Calculated properties

When rhombohedral GeS (germanium monosulfide) [R3m, rhombohedral] (-3% isotropic strain within the (0001) plane) is calculated with DFT (PBEsol), the lattice constant a is 3.646 Å, the density is 4.673 g/cm³, the mean distance to the nearest neighbour is 2.520 Å and the shortest distance from S to its first shell of neighbours is 2.520 Å. Experiment gives unstrained GeS (amorphous) a density of 3.31 g/cm³.

When Ru5Co [P-3m1] is calculated with DFT (r2SCAN) (remark: doubtful), the volume is 13.1 Å³/atom.

When tetragonal In2MnSr [I4/mmm, tetragonal] is calculated with DFT (PBE) (remark: not the ground state), the calculated band gap is 0.00 eV.

We ran GFN1-xTB (tight binding) on orthorhombic Ge7Si [Amm2, orthorhombic] and found that its lowest optical phonon at the zone centre (negative if imaginary) is 48.39 cm⁻¹.

We ran DFT (PBEsol) on rock-salt NaCl [Fm-3m, cubic] and found that its static dielectric constant is 6.0. Experiment gives it a static permittivity of 5.9 (halite, 100 Hz to 10 MHz).

When rhombohedral CaF2I2Zn [R-3m, rhombohedral] is calculated with DFT (PBE), the density is 3.155 g/cm³, the mean distance to the nearest neighbour is 2.262 Å, the lattice constant a is 5.996 Å, the lattice constant c is 20.14 Å and the mean distance from the Zn site to its 2 nearest neighbours is 2.442 Å.

When tetragonal HfZrO4 (HZO) [P-4m2, tetragonal] (-2.25% isotropic strain within the (001) plane) is calculated with DFT (PBEsol), the energy relative to the unstrained cell is 21.74 meV/atom and the mean in-plane stress, positive in tension is -14.20 GPa.

When Ge2Si3C5 [P3m1] (-1.5% biaxial strain in the (0001) plane) is calculated with HSE06@PBE, the calculated smallest direct gap is 4.241 eV.

When orthorhombic AlNZr3 [Cmcm, orthorhombic] (-1% isotropic strain within the (001) plane) is calculated with DFT (PBEsol), the density of states within about 0.2 eV of the Fermi level is 0.605 states/eV per atom.

We ran DFT (PBEsol) on antifluorite Li2S [Fm-3m] (+1% biaxial strain in the (001) plane) and found that its density is 1.661 g/cm³, its mean distance to the nearest neighbour is 2.461 Å, its shortest distance from S to its first shell of neighbours is 2.461 Å, its longest distance from S to its first shell of neighbours is 2.461 Å and its strain normal to the (001) plane is -0.454 %. In the lab, unstrained Li2S (fluorite, Fm-3m) shows a density of 1.63 g/cm³ (X-ray).

We ran GFN1-xTB (tight binding) on trigonal GaInP2 [P3m1, trigonal] (+2.4% isotropic strain within the (0001) plane) and found that its energy relative to the unstrained cell is 11.73 meV/atom and its mean in-plane stress, positive in tension is 3.139 GPa.

We ran DFT (r2SCAN) on B2 RuTi (remark: without LO-TO splitting) and found that its highest zone-center phonon is 234 cm-1.

When tetragonal ThGe2 (thorium digermanide) [I41/amd, tetragonal] (-1.5% isotropic strain within the (001) plane) is calculated with DFT (PBEsol), the volume is 21.9 Å³/atom.

When cubic AuGa2Li [Fm-3m, cubic] (keeping the LiIrGa2 lattice) is calculated with DFT (r2SCAN), the density of states within about 0.2 eV of the Fermi level is 0.193 states/eV per atom, the mean Fermi velocity is 11.48 10⁵ m/s, the shear modulus (Hill average) is 22.48 GPa, the Young's modulus (Hill average) is 64.43 GPa, the elastic constant C11 is 161.9 GPa and the elastic constant C12 is 159.8 GPa.

We ran DFT (PBE) on trigonal HgS4Zn3 [P3m1, trigonal] (+1.5% isotropic strain within the (0001) plane) and found that its volume is 22.2 Å³/atom.

When orthorhombic LaLiP2Pb [Pmmm, orthorhombic] is calculated with DFT (PBE), the volume is 22.2 Å³/atom.

We ran DFT (r2SCAN) on orthorhombic Al2Mg3Pd3 [Pmm2, orthorhombic] (remark: doubtful: it includes the strain energy of another functional's geometry) and found that its formation energy is -0.48 eV/atom.

We ran HSE06@PBE on PbZnSe2 [R3m] (at 4.5 GPa) and found that its calculated smallest direct gap is 1.984 eV.

When monoclinic GeSi3Ti2 [P2/c, monoclinic] is calculated with PW91, the density of states within about 0.4 eV of the Fermi level is 0.371 states/eV per atom.

We ran DFT (PBEsol) on orthorhombic FeMnNi2 [Cmmm, orthorhombic] (+1.2% isotropic strain within the (100) plane) and found that its lattice constant a is 4.909 Å, its lattice constant b is 7.170 Å, its lattice constant c is 2.501 Å, its density is 8.609 g/cm³, its mean distance to the nearest neighbour is 2.454 Å and its shortest distance from Mn to its first shell of neighbours is 2.454 Å.

We ran MS2 on a freestanding sheet of SbScSe2Te (remark: doubtful) and found that its electron affinity is 4.06 eV.

When CsRbNaScF6 [P4/nmm] is calculated with DFT (PBEsol) (remark: doubtful), the electron effective mass is 7.12 m_e.

We ran DFT (PBEsol) on tetragonal Hf2KO6Sc [I-42m, tetragonal] and found that its hole mass (harmonic mean over directions) is 1.192 m_e.

We ran WC on cubic Pb2SSe [Fd-3m, cubic] (remark: doubtful: it includes the strain energy of another functional's geometry) and found that its energy relative to the R-3m order is 0.002 meV/atom.

We ran DFT (PBEsol) on rhombohedral Ge3O8Si [R-3, rhombohedral] (-0.8% uniaxial deformation along [1-100]) and found that its lattice constant a is 6.502 Å, its lattice constant c is 8.186 Å, its density is 6.184 g/cm³, its mean distance to the nearest neighbour is 1.847 Å, its shortest distance from Ge to its first shell of neighbours is 1.880 Å and its longest distance from Ge to its first shell of neighbours is 1.958 Å.

When AlB2-type thorium disilicide is calculated with PET-OMat-S (machine-learned potential), the formation energy is -0.62 eV/atom. Measurements on ThSi2 (P6/mmm) find a formation enthalpy of -174.1 kJ/mol (hexagonal, 298 K).

When Li2AgHF2 [P-3m1] (-1.5% biaxial strain in the (0001) plane) is calculated with PET-MAD-S 1.6 (machine-learned potential), the volume is 9.8 Å³/atom.

We ran DFT (PBEsol) on rhombohedral PbS2Sn [R-3m, rhombohedral] and found that its lowest optical phonon at the zone centre (negative if imaginary) is 47.71 cm⁻¹.

When hexagonal Mg14NaTa [P-6m2, hexagonal] is calculated with DFT (PBEsol), the density of states within about 0.4 eV of the Fermi level is 0.525 states/eV per atom.

When a freestanding sheet of S5Te3W4 (biaxially strained in plane by -0.75%) is calculated with DFT (PBEsol), the density of states within about 0.2 eV of the Fermi level is 0.256 states/eV per atom, the energy relative to the unstrained cell is 1.973 meV/atom and the mean in-plane stress, positive in tension is -1.074 N/m.

We ran DFT (PBEsol) on TiTa8AlC6 [P-6m2] (-1.2% biaxial strain in the (0001) plane) and found that its density of states within about 0.4 eV of the Fermi level is 0.441 states/eV per atom, its spin polarisation near the Fermi level is 3.04 %, its largest spin moment on one atom is 0.266 μB, its energy relative to the unstrained cell is 6.319 meV/atom and its mean in-plane stress, positive in tension is -6.706 GPa.

We ran DFT (PBEsol) on β-Fe2PO5 [I41/amd] (-1% biaxial strain in the (001) plane) and found that its density of states within about 0.4 eV of the Fermi level is 0.279 states/eV per atom, its largest spin moment on one atom is 3.691 μB, its energy relative to the unstrained cell is 2.175 meV/atom and its mean in-plane stress, positive in tension is -3.115 GPa. Experimentally, unstrained Fe2PO5 (Pnma) has an ordered moment of 4.22 μB (for Fe, the larger of two iron sites, at 12.1 K).